Simulation summary

## Li2SrCaAs2 (P-3m1, No. 164)
PBEsol results
average volume per atom: 21.5 Å3/atom

## YMo5 (P4/mmm, No. 123)
PET-MAD-S 1.6 (machine-learned potential) results
average volume per atom: 17.5 Å3/atom

## Sn2PbSi5 (P-42m, No. 111)
r2SCAN results
unit-cell edge length a: 5.917 angstrom
cell parameter along the c axis: 5.891 angstrom
ρ: 4.711 g cm⁻³
mean nearest-neighbour (NN) spacing: 2.487 angstrom
distance from tin to the closest atom in its first coordination shell: 2.596 angstrom
d_max from Sn to its first coordination shell: 2.596 angstrom

## Cs2ThCl4IBr (Cm)
PBEsol results
Hill shear modulus: 3.78 GPa
E_VRH: 10.11 GPa
highest zone-center phonon frequency of the computed cell: 283.1 cm⁻¹
excess enthalpy over a mechanical mixture of C2/m Cs2ThCl4Br2 and C2/m Cs2ThCl4I2: 3.059 meV atom⁻¹
polycrystalline Poisson's ratio ν (Hill average): 0.338
polycrystalline longitudinal sound velocity: 1.900 km/s

## CuGaW2O6 (R3, No. 146), biaxially strained by -0.8% in the (0001) plane
r2SCAN+SOC results
density of electronic states g(E) within roughly 0.2 eV on either side of the Fermi level: 0.499 states/eV per atom
strain energy: 1.268 meV atom⁻¹
average in-plane stress (σxx + σyy)/2 (tensile > 0): -2.583 GPa

## LiLa2NbO6 (P21/c), +3% shear strain between [001] and [010]
PET-OMAD-S+D3(BJ) (machine-learned potential) results
lowest zone-centre optic mode frequency (negative when imaginary): 76.80 cm⁻¹

## GaAs
PET-OMat-S+D3(BJ) (machine-learned potential) results
average volume per atom: 23.0 Å3/atom
measured: volume = 22.59 Å³/atom (diffraction)

## Ce2N2S (P-3m1, No. 164)
PBEsol results
remark: doubtful
low-frequency dielectric constant: 33.0

## cubic SrCl2
rVV10 results
average volume per atom: 28.4 Å3/atom
measured: volume = 28.23 Å³/atom (diffraction)

## RbYTe2 (R-3m, No. 166), keeping the RbScTe2 lattice
r2SCAN results
theoretical energy band gap: 1.36 eV

## TlTaF6 (R-3m)
PBEsol results
elastic stiffness c13: 9.00 GPa
elastic stiffness c33: 23.09 GPa
elastic stiffness c44: 4.45 GPa
polycrystalline Poisson's ratio ν (Hill average): 0.335
polycrystalline longitudinal sound velocity: 2.046 km/s
isotropic aggregate VS: 1.020 km/s

## ZnN2 (C2/m, No. 12)
r2SCAN results
remark: doubtful
ρ: 3.700 g cm⁻³
cell parameter along the c axis: 6.223 angstrom

## LuRhAu2 (P4/mmm)
PBEsol+DMFT results
largest local d moment surviving at long times in the paramagnet: 0.005 μ_B
maximum instantaneous local moment of a d shell: 1.140 μ_B
quasi-particle mass in units of the bare band mass: 1.015

## Ge4SSeTe2 (R3m), at 1.5 GPa
HISS results
theoretical energy band gap: 0.55 eV

## TiPtS2Se2 (P-3m1, No. 164), under 6 GPa pressure
HISS results
density of electronic states g(E) within roughly 0.2 eV on either side of the Fermi level: 0.064 states/eV per atom

## FrOsF6 (R-3m, No. 166), biaxially strained by +1% in the (10-10) plane
r2SCAN results
average volume per atom: 19.9 Å3/atom

## ScIr2In (Fm-3m, No. 225), keeping the ScNi2In lattice
TPSS results
density of electronic states g(E) within roughly 0.2 eV on either side of the Fermi level: 0.122 states/eV per atom

## Li2CdI4 (P-42m, No. 111), biaxially strained by +2.4% in the (001) plane
r2SCAN+D3(BJ)-ATM results
average volume per atom: 36.5 Å3/atom

## In2Ni2Te (P-6m2, No. 187)
PET-OMat-S (machine-learned potential) results
average volume per atom: 20.6 Å3/atom

## Al5As4Sb (R3m, No. 160)
PBEsol results
theoretical energy band gap: 0.52 eV

## HfZrMoRh (P4mm, No. 99), under 6 GPa pressure
r2SCAN results
relative volume change: -3.210 %

## WMoN (P4/nmm, No. 129)
SevenNet-0 (machine-learned potential) results
lowest zone-centre optic mode frequency (negative when imaginary): 72.14 cm⁻¹

## TiTa (P4/mmm, No. 123)
PBEsol results
heat of formation: 0.11 eV atom⁻¹

## Al4CN2O (I-42m, No. 121)
SCAN results
average volume per atom: 10.7 Å3/atom

## YGe3 (Cmcm, No. 63), biaxially strained by +2.4% in the (010) plane
PBEsol results
lowest zone-centre optic mode frequency (negative when imaginary): 46.92 cm⁻¹

## Cd2HgMgSe4 (Pmm2, No. 25)
r2SCAN results
theoretical direct gap Eg,dir: 0.948 eV

## Nb2Pt (I4/mcm, No. 140), biaxially strained by +0.8% in the (001) plane
PET-MAD-S 1.6 (machine-learned potential) results
remark: without LO-TO splitting
maximum zone-center phonon frequency (no LO-TO splitting): 264 cm⁻¹

## Ni4MgIn5Sn2 (P-42m, No. 111)
SOGGA results
heat of formation: -0.19 eV atom⁻¹

## Cs2Ag2TiS4 (C222)
PBEsol results
isotropic aggregate VS: 1.891 km/s
ΘD (elastic): 209.3 K

## Hf2Al (P63/mmc, No. 194)
rev-vdW-DF2 results
density of electronic states g(E) within roughly 0.2 eV on either side of the Fermi level: 0.890 states/eV per atom

## CrB-type NbB, biaxially strained by +1.5% in the (010) plane
PET-OMat-S (machine-learned potential) results
strain energy: 8.668 meV atom⁻¹
average in-plane stress (σxx + σyy)/2 (tensile > 0): 7.918 GPa

## SrBaF4 (R-3m)
r2SCAN results
remark: doubtful
hole conductivity effective mass (directional harmonic mean): 4.258 m0